DFT results

| Crystal | Symmetry | Case | Theory | Computed electronic band gap [eV] | experimental value |
|---|---|---|---|---|---|
| Ag2HgGeSe3Te | Cm, No. 8 | (0 1 0) surface, 8.4 Å film | MS0 | 1.47 | - |
| Ta2Co3Sn | - | (10-10)-oriented film, about 13 Å thick (on the ordered crystal's own axes), with Ir for the outermost Co | vdW-DF3-opt2 | 0.00 | - |
| beta-lithium aluminum hydride | - | (0 0 1) surface, 10.4 Å film | HSEsol | 5.21 | - |
| Sr2AsI | - | (11-20)-oriented film, about 9 Å thick (on the ordered crystal's own axes), with N for the outermost As | BEEF-vdW | 0.74 | - |
| Pd4Si | - | (101)-oriented film, about 9 Å thick, with Pt for the outermost Pd | HSEsol | 0.00 | - |
| ZnIr2Sn2 | P-3m1, No. 164 | (10-10) surface, 11.3 Å film | HSE06 | 0.00 | - |
| ZrTi5C6 | C2/m, No. 12 | (0 1 0) surface, 9.3 Å film | LDA | 0.00 | - |
| Lu3Sc3Al2N | Fmm2, No. 42 | - | PBEsol | 0.00 | - |
| BaAl2O4 (barium aluminate) | Ama2, No. 40 | - | HSE06 | 5.60 | BaAl2O4 (P63): band gap = 5.8 eV (approximate) |
| YRhAl4Ge2 | R-3m | (11-20) surface, 10.2 Å film | PBEsol | 0.00 | - |
| TeSe2 | C2, No. 5 | freestanding sheet, 5 layers | HISS | 2.03 | - |
| ZnPSeS2 | C2/m | - | HISS+SOC | 3.35 | - |
| ordered Ta0.5Nb0.5W | Fm-3m, No. 225 | (1 1 0) surface, 6.8 Å film | HSE06 | 0.00 | - |
| SrTeH2F4 | P-1, No. 2 | - | HSE06 | 2.74 | - |
| pyrite-type RuS2 | Pa-3 | - | MS2 | 0.94 | band gap = 1.3 eV (indirect) |
| La2PdAs | Cmcm, No. 63 | (1 1 0) surface, 8.1 Å film | v2-sregTM | 0.00 | - |
| Sc7Ge2Te2 | Imm2, No. 44 | (0 1 0) surface, 20.6 Å film | BEEF-vdW | 0.00 | - |
| Rh2NiAl3 | P4/mmm | (110) surface, 6.3 Å film | HSE06 | 0.00 | - |
| Heusler Rh2NiSn | - | (1 1 0) surface, 4.3 Å film | HSE12 | 0.00 | - |
| 4H-gallium selenide | - | freestanding sheet, 3 layers | PBEsol+D3(BJ) | 1.30 | GaSe (P63mc): band gap = 3.5 eV (film, 1 layer, 77 K, scanning tunnelling spectroscopy) |
| Na2PdH6 | Fm-3m, No. 225 | (1 1 1) surface, 8.3 Å film | HSE12s | 4.30 | - |
| FeAu4 | I4/mmm | (001) surface, 9.9 Å film | HISS | 0.00 | - |
| CsKCuBrCl6 | I-4m2, No. 119 | - | HSE06 | 1.54 | - |
| TaIrZn2 | F-43m, No. 216 | (1 1 0) surface, 10.9 Å film | rVV10 | 0.00 | - |